Calculated properties

According to HSE06 hybrid DFT, a substitutional vanadium impurity at the Pt site in CuPtF₆ [P-1, #2] (substitution level 1/6) (remark: doubtful: the result may owe much to the strain of another method's geometry) has a calculated widest gap near the Fermi level of 1.764 eV and a calculated gap between filled and empty levels of 1.330 eV.
According to r2SCAN meta-GGA, a substitutional Pb impurity at the Y site (Pb_Y) in YScAl₂N₄ [R3m, #160] (substitution level 1/4) has a calculated widest gap near the Fermi level of 0.314 eV and a calculated gap between filled and empty levels of 0.000 eV.
According to HSE06 hybrid DFT, a substitutional Cl impurity at the Br site (Cl_Br) (next to 2 Mg and 1 Ni) in Mg₂NiBr₆ [C2/m, #12] (substitution level 1/18) (remark: doubtful) has a calculated widest gap near the Fermi level of 3.523 eV.
According to DFT-LDA, a substitutional P impurity at the S site (P_S) (site 3 of 5) in a sheet of Mo₃S₅Te (substitution level 1/15) has a calculated widest gap near the Fermi level of 1.081 eV and a calculated gap between filled and empty levels of 0.027 eV.
At the r²SCAN+rVV10+SOC level, In₄P₃As [Pm, #6] shows a calculated widest gap near the Fermi level of 0.715 eV and a calculated gap between filled and empty levels of 0.715 eV.
According to PBEsol+D3, Cl substituting for O (next to 1 Be) in K2BeO2 [P21/c] (1 in 16) has a calculated widest gap near the Fermi level of 2.460 eV and a calculated gap between filled and empty levels of 0.000 eV.
According to HSE06+D3(BJ), a substitutional Re impurity at the Mo site (Re_Mo) in WMoS₃Se [P-1, #2] (substitution level 1/4) has a calculated widest gap near the Fermi level of 0.582 eV and a calculated gap between filled and empty levels of 0.000 eV.
According to HSE06 hybrid DFT, a substitutional Ti impurity at the vanadium site (Ti_V) in LaVO₄ [P2₁/c, #14] (substitution level 1/4) has a calculated widest gap near the Fermi level of 2.898 eV, a calculated gap between filled and empty levels of 2.269 eV, a net spin moment of the cell of 1 μB and a largest spin moment on one atom of 0.723 μB. As measured, undoped LaVO4 (monoclinic monazite, P21/c) has a band gap of 3.5 eV (powder).
At the QSGW level, SeO₂ [Pmc2₁, #26] shows a calculated widest gap near the Fermi level of 6.221 eV and a calculated gap between filled and empty levels of 6.221 eV.
According to r2SCAN meta-GGA, Zn substituting for Fe in FeF3 [I41/amd] (1 in 8) (remark: doubtful: the moment doesn't fit the electron count, so bands are partly filled on this k-mesh) has a calculated widest gap near the Fermi level of 1.521 eV and a calculated gap between filled and empty levels of 0.000 eV.
At the r2SCAN meta-GGA level, a substitutional I impurity at the Br site (I_Br) in Cs₂SCl₄Br₂ [I4/mmm, #139] (substitution level 1/8) shows a calculated widest gap near the Fermi level of 1.883 eV and a calculated gap between filled and empty levels of 1.883 eV.
According to SCAN+rVV10, Rb₂KAs [P6₃/mmc, #194] has a calculated widest gap near the Fermi level of 0.248 eV and a calculated gap between filled and empty levels of 0.248 eV.
At the mBEEF level, AgCNS [Pnnm, #58] shows a calculated widest gap near the Fermi level of 2.723 eV and a calculated gap between filled and empty levels of 2.723 eV. Experiment gives AgCNS (C2/c) a band gap of 3.4 eV (powder, nanostructure, diffuse reflectance).
At the DD-RSH-CAM level, Ir substituting for Pb (6-fold site) in Pb3O4 [P42/mbc] (1 in 12) shows a calculated widest gap near the Fermi level of 2.208 eV, a calculated gap between filled and empty levels of 2.208 eV, a net spin moment of the cell of 1 μB and a largest spin moment on one atom of 0.624 μB. When undoped Pb3O4 (red lead, P42/mbc) is measured, the band gap is 2.14 eV.
At the HSE06 hybrid DFT level, Te substituting for S in Cu2B2SSe3 [C2] (1 in 4) shows a calculated widest gap near the Fermi level of 2.328 eV and a calculated gap between filled and empty levels of 2.328 eV.
According to WC, Zn₃SeTe₂ [Pmm2, #25] has a calculated widest gap near the Fermi level of 0.778 eV and a calculated gap between filled and empty levels of 0.778 eV.